compound; space group; case; method; remark; result; observed
MoNiO7V; P-1; -; PBE+U; -; E_form -1.78 eV atom⁻¹; -
MoSe4W; -; 2D form, +0.5% in-plane biaxial strain; GFN1-xTB (tight binding); -; me* 0.56 m_0; -
O6SrV2Y; Pmn21; -; PBE+U; -; net spin moment 0.00 μ_B/atom; -
orthorhombic perovskite barium titanium oxide; -; -; PBEsol; -; volume per atom 12.8 A^3/atom; volume = 12.85 Å³/atom (diffraction)
GaAlAs2; Cm; +1% biaxial strain in the (001) plane; PET-OMat-S (machine-learned potential); -; volume per atom 24.0 A^3/atom; -
sodium metaniobate; R3m; (0001) in-plane biaxial strain of +1.6%; GW (G0W0 from PBEsol); -; calculated minimum vertical band gap 5.008 eV; unstrained NaNbO3 (Pbcm): smallest direct gap = 4.45 eV (295 K, spectroscopic ellipsometry)
AlAs6Ga5; Cm; (001) in-plane biaxial strain of -1.5%; MACE-MPA-0+D3(BJ) (machine-learned potential); -; volume per atom 22.4 A^3/atom; -
GeN4Si2; P21/m; biaxially strained by +2% in the (001) plane, cell otherwise fixed; vdW-DF; -; me* 0.50 m_0; -
HfO6Pb2Ti; P4mm; -; PBEsol; doubtful; "G_Hill 38.96 GPa; polycrystalline Young's modulus (Hill) 106.2 GPa"; -
NaCl-type potassium bromide; -; P = 4 GPa; PBEsol+D3(BJ); -; reciprocal of the direction-averaged inverse hole effective mass 1.012 m_0; -
Nb; Im-3m; -; vdW-DF-cx; -; volume per atom 17.7 A^3/atom; volume = 18.07 Å³/atom (diffraction)
TaMoS4; Pm; -; rev-vdW-DF2; -; "a-axis length 5.646 Å; b-axis length 3.253 Å; lattice constant c 6.302 Å; theoretical density 6.097 g/cm³; avg. NN distance rNN 2.431 Å; β angle of the conventional unit cell 107.6 degrees"; -
NbSe5Ta; Imma; -; PBE; -; DOS within ~0.4 eV of EF 0.482 states/eV per atom; -
ZrPdSe4; P2/m; -2.4% uniaxial strain along [001]; rev-vdW-DF2; -; "d_max from Se to its first coordination shell 2.694 Å; ⟨ε⊥⟩ 0.735 %"; -
Ba4CaO15Zr5; Cmmm; +2% uniaxial strain parallel to [001]; PBE; -; "strain energy 4.500 meV/atom; longitudinal stress in uniaxial tension (+) or compression (−) 4.715 GPa"; -
Si2TiZr; Pmn21; P = 5 GPa; PET-OMat-S (machine-learned potential); -; volume per atom 15.8 A^3/atom; -
Y4BiAsO4; C2/m; -4.5% uniaxial strain along [010], other dimensions held; PBEsol; -; "avg. NN distance rNN 2.402 Å; shortest As nearest-neighbour distance 3.292 Å; d_max from As to its first coordination shell 3.825 Å"; -
L11 CuPt; -; -; PBE; -; "DOS within ~0.2 eV of EF 0.417 states/eV per atom; average Fermi velocity 7.552 10⁵ m/s"; -
Ge2SbScTe2; P4mm; (001) in-plane biaxial strain of +1%; PBEsol; doubtful; DOS within ~0.2 eV of EF 0.506 states/eV per atom; -
Ta2Te; P-3m1; -; LDA; -; "theoretical density 14.05 g/cm³; avg. NN distance rNN 2.807 Å; a-axis length 3.241 Å; lattice constant c 19.08 Å; mean distance between the Ta site and its first-shell neighbors 2.802 Å"; -
gallium monotelluride; -; 2D form; PBEsol; -; electron affinity 3.82 eV; -
InO6V3; R3; -; PBEsol; -; "theoretical density 5.746 g/cm³; avg. NN distance rNN 1.985 Å; a-axis length 5.128 Å; lattice constant c 13.85 Å; average distance from the V site to its 6 nearest neighbors 2.010 Å"; -
Mg4OSb2; I4/mmm; -; SevenNet-l3i5 (machine-learned potential); -; "second-order elastic constant C44 18.19 GPa; νH 0.348; polycrystalline longitudinal sound velocity 4.686 km/s; S-wave velocity of the polycrystalline material 2.262 km/s; Debye temperature ΘD from the average sound velocity 281.4 K"; -
CuPt-ordered AsIn2P; -; +1% uniaxial strain parallel to [0001]; PBEsol; -; "a-axis length 4.221 Å; lattice constant c 20.95 Å; theoretical density 5.171 g/cm³; avg. NN distance rNN 2.577 Å; shortest P nearest-neighbour distance 2.560 Å; d_max from P to its first coordination shell 2.575 Å"; -
stannite Cu2GeHgS4; -; (001) in-plane biaxial strain of -2%; SevenNet-0 (machine-learned potential); -; volume per atom 20.2 A^3/atom; unstrained Cu2GeHgS4 (I-42m): volume = 19.84 Å³/atom (diffraction)
manganese sulphate; Cmcm; (100) in-plane biaxial strain of +1.5%; PBE; -; volume per atom 12.8 A^3/atom; unstrained MnSO4 (Cmcm): volume = 12.09 Å³/atom (diffraction)
Cl6Cs4Zn; Im-3m; -3% uniaxial strain parallel to [001]; PBEsol; -; "theoretical density 3.086 g/cm³; avg. NN distance rNN 2.811 Å; shortest Cs nearest-neighbour distance 3.357 Å; d_max from Cs to its first coordination shell 3.425 Å; ⟨ε⊥⟩ 0.965 %"; -
Cu2Ni6PdSn3; P-3m1; P = 6 GPa; PBEsol; -; DOS within ~0.4 eV of EF 0.540 states/eV per atom; -
iron sesquioxide; R-3c; -; LDA; -; net spin moment 0.40 μ_B/atom; Fe2O3 (γ (maghemite)): saturation moment per atom = 0.478 μB (0 K)
SiSn; Pmma; -3% axial strain along [010] at fixed cross-section; MACE-MPA-0 (machine-learned potential); -; "strain energy 6.974 meV/atom; longitudinal stress in uniaxial tension (+) or compression (−) -2.821 GPa"; -
AsGa2Sb; P-4m2; -; WC; -; DOS within ~0.2 eV of EF 0.402 states/eV per atom; -
LiAuPbAl; F-43m; -; PET-OMat-S (machine-learned potential); -; E_form -0.04 eV atom⁻¹; -